ZnGeBr₆ (No. 146), 2D sheet, 2L by revPBE+D3 (remark: doubtful: the reference from which the result counts may be unsound) => ionization potential 6.90 eV
chalcopyrite ZnSnP₂, (110) slab, 6.0 Å thin film by HSE06@PBE => ionization potential 5.62 eV; vs observed: ZnSnP2 (I-42d): ionisation energy 5.2 eV
rock-salt NaF (Fm-3m), (001) surface, 13.9 Å film by HSE06@PBE => ionization potential 8.63 eV
MoTe2, Se substituting for Te in a sheet, 1 in 24 by DFT-PBE => ionization potential 4.85 eV